At the r2SCANh level, BeTiN2 in P63mc shows a calculated direct band gap of 2.79 eV and a volumetric mass density of 4.00 g/cm³.

At the r2SCAN+rVV10 level, Ba3MnO4 in Pmn21 shows a calculated direct band gap of 1.29 eV.

As measured, AgNbO3 (Pbcm) has a band gap of 2.8 eV (polycrystal, UV-vis absorption). At the DFT-HSE06 level, silver niobate in Pm-3m shows a calculated direct band gap of 3.03 eV.

In the lab, CsSnI0.5Br2.5 (alloy, Pm-3m) shows a band gap of 1.71 eV (diffuse reflectance). At the DFT-HSE06 level, ordered CsSnI0.5Br2.5 in Pmc21 shows a calculated direct band gap of 1.13 eV.

According to DFT-HSE06, RbBiP2S6 in P21 has a calculated direct band gap of 3.20 eV.

According to DFT-HSE06, Na2SiN2 in I-42d has a calculated direct band gap of 3.62 eV and a volumetric mass density of 3.00 g/cm³.

According to DFT-HSE06, Ba2GaSbO6 in Fm-3m has a calculated direct band gap of 2.14 eV.

According to DFT-r2SCAN, FeVMoO7 in P-1 has a calculated direct band gap of 1.99 eV.

At the DFT-HSE06 level, Li4Sr3Si2N6 in C2/m shows a calculated direct band gap of 3.23 eV.

At the DFT-HSE06 level, Ba2TiPoO6 in R3 shows a calculated direct band gap of 3.45 eV.

At the DFT-HSE06 level, RbRa2Nb3O10 in Cmc21 shows a calculated direct band gap of 4.68 eV, a bandgap calculated with spin–orbit coupling (SOC) of 4.07 eV, a volumetric mass density of 6.49 g/cm³ and an energy relative to the most stable decomposition products of 28 meV atom⁻¹.

At the DFT-HSE06 level, RbNi2S3 in R-3m shows a calculated direct band gap of 1.49 eV.

At the DFT-HSE06 level, B2AsP in Pna21 shows a calculated direct band gap of 1.82 eV.

Experiment gives BaO (Fm-3m) a smallest direct gap of 3.98 eV (NaCl type, single crystal, 2 K, direct gap at X point). At the DFT-HSE06 level, rocksalt barium oxide in Fm-3m shows a calculated direct band gap of 3.27 eV.

According to r2SCAN+rVV10, LiTi2Cl6 in P-1 has a calculated direct band gap of 0.40 eV.

At the DFT-HSE06 level, CeBr2Cl2 in P2/c shows a calculated direct band gap of 2.20 eV.

According to DFT-HSE06, K2LiInP2 in Ibam has a calculated direct band gap of 2.11 eV.

At the DFT-HSE06 level, Ba2HfTiS6 in Cm shows a calculated direct band gap of 0.89 eV.

At the DFT-HSE06 level, Sr2Bi2Te5 in P-3m1 shows a calculated direct band gap of 1.08 eV.

At the r2SCAN+U level, LiMoF4 in P21/c shows a calculated direct band gap of 4.28 eV.

When LuAgMo2O8 (scheelite-type, I41/a) is measured, the band gap is 3.08 eV. According to r2SCANh, LuAgMo2O8 in I-4 has a calculated direct band gap of 3.18 eV, a volumetric mass density of 6.68 g/cm³ and an energy relative to the most stable decomposition products of -14 meV atom⁻¹.

According to DFT-r2SCAN, LiFe3O6 in R3 has a calculated direct band gap of 0.83 eV.

At the DFT-HSE06 level, Y2CuInSe4 in Cmcm shows a calculated direct band gap of 1.53 eV.

In the lab, GaP0.5As0.5 (alloy, F-43m) shows a smallest direct gap of 2.04 eV (polycrystal, 1e+17 carriers per cm³, 300 K, electroreflectance). At the DFT-HSE06 level, chalcopyrite Ga2AsP in I-42d shows a calculated direct band gap of 2.00 eV, a volumetric mass density of 4.72 g/cm³ and an energy relative to the most stable decomposition products of 5 meV atom⁻¹.

In the lab, PbRe2O8 (phase not stated) shows a density of 6.93 g/cm³. According to r2SCANh, PbRe2O8 in P-3m1 has a calculated direct band gap of 5.16 eV, a bandgap calculated with spin–orbit coupling (SOC) of 4.65 eV, a volumetric mass density of 6.14 g/cm³ and an energy relative to the most stable decomposition products of 32 meV atom⁻¹.

At the r2SCAN+U level, WF3 in Pm-3m shows a calculated direct band gap of 4.08 eV.

According to DFT-HSE06, ordered CsI0.75Cl0.25 in P4/mmm has a calculated direct band gap of 5.01 eV.

According to DFT-HSE06, Ag3SeF in R3 has a calculated direct band gap of 1.56 eV.

At the DFT-HSE06 level, NaCuS in P4/nmm shows a calculated direct band gap of 1.63 eV.

In the lab, NaAsSe2 (Pc) shows a band gap of 1.75 eV (powder, optical absorption edge). According to DFT-HSE06, NaAsSe2 in Cc has a calculated direct band gap of 1.77 eV.

According to DFT-HSE06, NaMgP in P-62m has a calculated direct band gap of 1.00 eV.

According to DFT-HSE06, BaCdSbF in P4/nmm has a calculated direct band gap of 0.87 eV.